DFT results

[HSE06] Cd2SSe3Sn (space group Cm), under uniaxial strain of +3.6% in the [001] direction, other dimensions fixed: mean NN distance = 2.517 Å, minimum distance from Cd to its nearest neighbors = 2.580 Å, d_max from Cd to its first coordination shell = 2.689 Å
[PBEsol+SOC] V-Cu compound VCu8 (space group I4/mmm): density of states N(E) averaged over approximately EF ± 0.2 eV = 0.705 states/eV per atom, largest atomic spin magnetic moment = 1.837 Bohr magnetons, max. abs. orbital moment on a single atom = 0.019 Bohr magnetons
[SevenNet-l3i5 (machine-learned potential)] RbKAgSb (rubidium potassium silver antimonide) (space group P-6m2): lowest optical-branch frequency at the BZ center (negative for an imaginary mode) = 30.18 1/cm
[MACE-MPA-0 (machine-learned potential)] Pt-Ni-Cu-Al compound PtNiCu2Al6 (space group P3m1): enthalpy of formation = -0.51 eV atom⁻¹
[PBEsol] BeSe3Te2Zn4 (space group Imm2): enthalpy of formation = -0.54 eV atom⁻¹
[LDA] Ge2Nb2SiTi3Zr (space group Amm2), biaxial ε∥ = +1.2%, (010) plane: density of states N(E) averaged over approximately EF ± 0.2 eV = 0.363 states/eV per atom
[PBEsol] CuPS3 (space group P42/mnm), under 2 GPa pressure: harmonic mean of the directional hole effective masses = 1.216 m_e
[PBEsol] LiRuO3 (lithium ruthenium oxide) (space group R3c): density of states N(E) averaged over approximately EF ± 0.4 eV = 0.607 states/eV per atom
[PBEsol] ordered Cd0.6Zn0.4Se (space group I-4m2): density ρ = 5.558 g/cm3, mean NN distance = 2.528 Å, cell length a = 4.158 Å, lattice parameter c = 29.82 Å, ⟨dNN⟩ (Se site, 4-fold coordination) = 2.561 Å
[r²SCAN+rVV10] ClCr2ISe2 (space group Pmm2): harmonic mean of the directional hole effective masses = 0.397 m_e, largest atomic spin magnetic moment = 3.149 Bohr magnetons
[PET-OMat-S (machine-learned potential)] NpSbTe (space group P4/nmm): G_VRH = 34.37 GPa, VRH Young's modulus = 85.86 GPa, elastic constant C11 = 98.08 GPa, elastic constant C12 = 61.17 GPa, elastic constant C13 = 28.28 GPa, elastic constant C33 = 89.45 GPa
[HSE06@PBE] ordered Cd0.5Zn0.5Te (space group R3m): calculated minimum vertical band gap = 1.589 eV
[TASK] Mg3Zn3Se2Te4 (space group P3m1): me* = 0.24 m_e
[HSE06] Pb3SnTe4 (space group C2/m), -0.5% biaxial strain in the (001) plane: calculated band gap = 0.81 eV
[MACE-MPA-0 (machine-learned potential)] Co2IrNi (space group P4/mmm): elastic constant C44 = 151.9 GPa, Voigt-Reuss-Hill Poisson ratio ν_VRH = 0.268, longitudinal sound velocity vl (polycrystalline) = 5.588 km s⁻¹, transverse wave speed cT in a polycrystalline solid = 3.145 km s⁻¹, Debye temperature ΘD from the average sound velocity = 455.1 K
[MACE-MPA-0+D3(BJ) (machine-learned potential)] AlHgScSe2Te2 (space group C2): enthalpy of formation = -0.66 eV atom⁻¹
[EV93] AuAlSnSe4 (gold aluminum tin selenide) (space group I-4): threshold energy for strong absorption (10 per micrometer) = 1.732 eV, R(589 nm) = 24.50 %, n(589 nm) = 2.636, 589 nm extinction coefficient = 0.864, n(193 nm) = 2.163, 193 nm extinction coefficient = 1.736
[SevenNet-l3i5 (machine-learned potential)] Pt2Si3 (platinum silicide) (space group P63/mmc), biaxial ε∥ = +3%, (10-10) plane: strain-induced change in total energy = 7.025 meV per atom, average in-plane stress (tensile positive) = 2.736 GPa
[PET-OMAD-S (machine-learned potential)] Al3BGaN5 (space group R3m): K0 = 209 GPa
[PBEsol] CaN2Si (space group P4/nmm): me* = 0.46 m_e
[G0W0+BSE] HS2V (space group R3m): Eb (lowest direct exciton) = 0.138 eV, excitation energy of the lowest-lying bright excitonic state = 2.930 eV, index of refraction n at a wavelength of 589 nm accounting for electron-hole attraction = 3.972
[SCAN+rVV10] ordered Sn0.5Ge0.25Si0.25 (space group R-3m): density of states N(E) averaged over approximately EF ± 0.2 eV = 0.129 states/eV per atom
[PBEsol+D3(BJ)] SrMg5P4 (strontium magnesium phosphide) (space group P-3m1), +2.25% shear deformation between [11-20] and [0001]: calculated minimum vertical band gap = 1.752 eV
[r2SCAN] AsGa6P5 (space group R3): mean atomic volume = 20.6 Å³/atom
[PBEsol] Cu3PSe4 (space group Pmn21), -2% biaxial strain in the (001) plane (remark: doubtful: the gap is so narrow that the bands may be crossed or inverted): calculated minimum vertical band gap = 0.091 eV; vs lab value: Cu3PSe4 (Pmn21): optical gap = 1.4 eV (at room temperature, by diffuse reflectance, on a powder)
[SevenNet-0 (machine-learned potential)] Li4Sn2S5O (space group Cm) (remark: without LO-TO splitting): highest Γ-point phonon frequency = 398 1/cm
[GAM] Zr-Zn-Pb-Al compound ZrZnPbAl (space group Pmmm), biaxial ε∥ = -1.6%, (001) plane (remark: doubtful): Fermi velocity averaged over the Fermi surface = 5.851 10⁵ m/s
[r2SCAN] Ag3HfF7 (silver hafnium fluoride) (space group Cm), -1.2% [100] uniaxial strain (remark: doubtful): harmonic mean of the directional hole effective masses = 8.311 m_e
[MS-PBEl] MgGe2I6 (space group C2/m): calculated minimum vertical band gap = 2.514 eV
[LDA] ZrTiV2Pd12 (space group I4/mmm): density of states N(E) averaged over approximately EF ± 0.4 eV = 0.747 states/eV per atom, largest atomic spin magnetic moment = 1.270 Bohr magnetons
[HSE06] Hf3Se9TeTi2 (space group P3m1), under 3 GPa pressure: density of states N(E) averaged over approximately EF ± 0.4 eV = 0.150 states/eV per atom
[rMS-RPBEl] Pt4S (space group P-421c), at 5 GPa: calculated band gap = 0.00 eV